Simulation summary

Sn4Se3S5 (Cm) by HSE06+D3(BJ) → calculated minimum direct band gap 1.927 eV, harmonic mean of the directional hole effective masses 0.774 m₀; vs lab value: SnS1.25Se0.75 (alloy, P-3m1): optical gap 1.71 eV (300 K, piezoreflectance)
Br<sub>2</sub>ClSi (C2/m), at a pressure of 1 GPa by HSE06+D3 → calculated minimum direct band gap 5.459 eV
Br<sub>6</sub>MgNa<sub>2</sub>Sn (R3) by DFT-HSE06 → calculated minimum direct band gap 3.998 eV
In2PAs (P3m1) by r2SCAN+D3(BJ) → calculated minimum direct band gap 0.503 eV
TeTl<sub>2</sub> (P-3m1) by DFT-PBEsol (remark: doubtful: the gap is so narrow that the bands may be crossed or inverted) → calculated minimum direct band gap 0.655 eV
F<sub>2</sub>LiO<sub>4</sub>Sb<sub>3</sub> (Amm2) by DFT-HSE06 → calculated minimum direct band gap 3.555 eV
wurtzite MgTe, applied [11-20]–[1-100] shear of +4.5% by AM05 → calculated minimum direct band gap 2.361 eV; vs lab value: unstrained MgTe (β, wurtzite, P63mc): band gap 3.49 eV (direct)
Ag<sub>2</sub>SeSnTe<sub>2</sub> (Cmc2<sub>1</sub>) by GW (G0W0@r2SCAN) → calculated minimum direct band gap 0.374 eV